Computed values

## Cr₂RhB₂ (space group Immm)
r²SCAN results
interband ε2 (0.5 eV): 17
interband ε2 (0.75 eV): 23
interband ε2 (1 eV): 20
interband ε2 (1.25 eV): 32
interband ε2 (1.5 eV): 30
interband ε2 (2 eV): 26

## Zn₂NI (space group Pnma)
r²SCAN results
elastic constant (C11): 111 GPa
elastic constant (C12): 39.0 GPa
elastic constant (C13): 51.4 GPa
elastic constant (C22): 121 GPa
elastic constant (C23): 48.6 GPa
elastic constant (C33): 72.3 GPa

## RuBi₄Br₂ (space group C2/m)
r²SCAN+rVV10 results
electrons per atom (filled shells, Ru 4d): 7.5
band centre from the valence band top (filled shells, Ru 4d): -1.94 eV
electrons per atom (filled shells, Bi 6s): 1.9
band centre from the valence band top (filled shells, Bi 6s): -10.39 eV
electrons per atom (filled shells, Bi 6p): 2.8
band centre from the valence band top (filled shells, Bi 6p): -2.59 eV

## BaAg₂BiF₈ (space group Pmn2₁)
r²SCAN results
theoretical band gap: 0.00 eV

## CuGaGe (space group F4̄3m)
r²SCAN results
theoretical band gap: 0.00 eV

## Y6PdAu5 (space group Cmmm)
r²SCAN results
permittivity at 633 nm (ε1): -3.5
permittivity at 633 nm (ε2): 4.8

## PdSbAs (space group P213)
r²SCAN results
interband ε2 (0.5 eV): 21
interband ε2 (0.75 eV): 35
interband ε2 (1 eV): 26
interband ε2 (1.25 eV): 38
interband ε2 (1.5 eV): 38
interband ε2 (2 eV): 36

## Y₄PtIn₁₂ (space group Im3̄m)
r²SCAN results
interband ε2 (3 eV): 13
interband ε2 (5 eV): 7.0

## TaRuRhGe (space group I4̄m2)
r²SCAN results
mean interband ε2 from 800 to 2500 nm: 29

## KCuThS₃ (space group Cmcm)
r²SCAN results
bulk modulus: 35 GPa

## Y2Ru2Ge2C (space group C2/m)
r²SCAN results
interband ε2 (3 eV): 14
interband ε2 (5 eV): 8.6

## Sr₃UO₂(TeO₃)₄ (space group C2/c)
r²SCAN results
r2SCAN gap without the coupling: 2.22 eV

## Fe2CrO4 (space group P41)
r²SCAN+U results
magnetisation: 0.32 T
observed: Fe2CrO4 (spinel, Fd-3m): saturation moment per atom 0.343 μB (4 K)

## C₁₂H₉FOS₂ (space group P2₁)
r²SCAN+rVV10 results
volume: 10.7 Å³ per atom

## VRhPtZn (space group P4mm)
r²SCAN results
volume: 13.8 Å³ per atom

## Rb2RhO4 (space group C2/m)
r²SCAN results
electron density of states mass: 14 m_e
effective density of conduction states at 300 K: 1.3e+21 per cm³
distance to the next conduction band of its spin: 0.00 eV
hole mass: 30 m_e
hole density of states mass: 15 m_e
effective density of valence states at 300 K: 1.4e+21 per cm³

## RbErTe₄ (space group P4/nbm)
r²SCAN+rVV10 results
remark: 4f levels left out
energy above hull: 0.0 meV/atom
density: 6.12 g/cm³
formation energy with spin-orbit coupling: -1.077 eV/atom

## SrC₈ (space group P6/mmm)
r²SCAN results
states at the Fermi level: 0.22 per eV per atom

## NbAlB₄ (space group P6/mmm)
r²SCAN results
mean Bader basin volume (Nb): 11.9 Å³
mean Bader basin volume (Al): 4.2 Å³
mean Bader basin volume (B): 9.3 Å³

## LiNbO3-type MgTiO₃ (space group R3c)
r²SCAN results
gap slope with pressure: 5.5 meV/GPa
theoretical gap slope with log volume: -0.95 eV
theoretical least direct gap slope with log volume: -0.96 eV
hydrostatic bulk modulus: 175 GPa
observed: MgTiO3 (R-3): bulk modulus 161 GPa (single crystal, high-pressure single-crystal X-ray diffraction)

## CsGe (space group P4̄3n)
r²SCAN results
mean Bader charge (Cs): 0.70 e
mean Bader charge (Ge): -0.70 e

## Ba2Sr3As3 (space group P63/mcm)
r²SCAN+rVV10 results
quadrupole coupling size (Sr): 56.2 MHz
highest NQR line (Sr): 9.05 MHz
field gradient Vzz (As): 5.41 ×10²¹ V/m²
field gradient's asymmetry (As): 0.80
quadrupole coupling size (As): 40.7 MHz
highest NQR line (As): 22.4 MHz

## SrLaY₂Se₄ (space group P2/m)
r²SCAN+rVV10 results
elastic constant (C11): 124 GPa
elastic constant (C12): 36.7 GPa
elastic constant (C13): 56.5 GPa
elastic constant (C22): 124 GPa
elastic constant (C23): 56.9 GPa
elastic constant (C33): 107 GPa

## Ca₂Ag₂Sn (space group P4/mbm), 119Sn nuclear gamma resonance (NGR) spectrum
r²SCAN results
isomer shift against CaSnO3 or SnO2 (Sn): 2.04 mm/s
quadrupole splitting (Sn): -0.57 mm/s
field gradient Vzz (Sn): 6.86 ×10²¹ V/m²
field gradient's asymmetry (Sn): 0.00